Computed values

Crystal; Symmetry; Case; Theory; Remark; Computed E_g^dir [eV]; experimental value
ZrO₂ (zirconia); C2/m, #12; at the lattice parameters of TiO₂; r²SCAN; doubtful: a control may not isolate what it is meant to, or may not be quite as described; 4.499; unstrained ZrO2 (monoclinic, P21/c): smallest direct gap 5.3 eV (electron energy loss spectroscopy)
YLuAl₂O₆; I4̄2m, #121; -; WC; -; 3.771; -
In₅S₅Cl; P2₁/m, #11; under biaxial strain of +1.5% in the (001) plane; PBE; -; 1.258; -
LaAgSeTe; R3m, #160; -; HSE06@PBE; doubtful: the cell's symmetry or starting geometry may have kept it from a lower structure; 2.554; -